Computed values

In experiments on Si0.7Ge0.3 (alloy, amorphous), the optical gap is 1.55 eV (film, hydrogenated (a-Si1-xGex:H), glow discharge). When Ge3Si7 (Imm2) (at 2 GPa) is calculated with PBEsol0, the computed band gap is 1.54 eV. Experimentally, AlAu (monoclinic B31, P21/m) has a band gap of 0 eV (metallic, no gap). We ran PBE on the Al-Au compound AlAu (R-3m) and found that its computed band gap is 0.00 eV. When OsRu3As8 (osmium ruthenium arsenide) (C2/m) is calculated with GLLB-SC, the computed band gap is 0.74 eV. Experimentally, BeTe (F-43m) has a band gap of 2.8 eV (indirect). When wurtzite beryllium telluride (P63mc) is calculated with GW (G0W0 from PBE), the computed band gap is 3.10 eV. When Be2SbI (P3m1) is calculated with GW (G0W0 from PBE), the computed band gap is 1.16 eV. When LaTaO4 (Cmc21) (+3% biaxial strain in the (001) plane, other dimensions held) is calculated with PBE, the computed band gap is 3.15 eV. In the lab, SrS (Fm-3m) shows a band gap of 4.32 eV (an indirect gap, at an unstated temperature). When rock-salt strontium sulfide is calculated with GW (G0W0 from PBE), the computed band gap is 4.08 eV. Experimentally, WS2 (R3m) has an optical gap of 2.07 eV (3R). When rhombohedral tungsten disulfide is calculated with GW (G0W0 from PBEsol), the computed band gap is 1.29 eV. In the lab, unstrained ZnS (sphalerite, F-43m) shows a band gap of 3.6 eV. We ran HSE06 on zinc-blende ZnS (F-43m) (+2.4% uniaxial strain along [111]) and found that its computed band gap is 3.02 eV. When Al8AsPSb6 (Amm2) (+3.6% shear strain between [001] and [100]) is calculated with HSE06, the computed band gap is 1.38 eV. In the lab, VO2 (monoclinic, P21/c) shows a band gap of 0.7 eV (low-temperature semiconducting phase). When CaCl2-type vanadium dioxide (Pnnm) is calculated with HSEsol, the computed band gap is 0.00 eV. We ran PBE on a sheet of HfSeTe (-1% biaxial strain in its plane) and found that its computed band gap is 0.00 eV.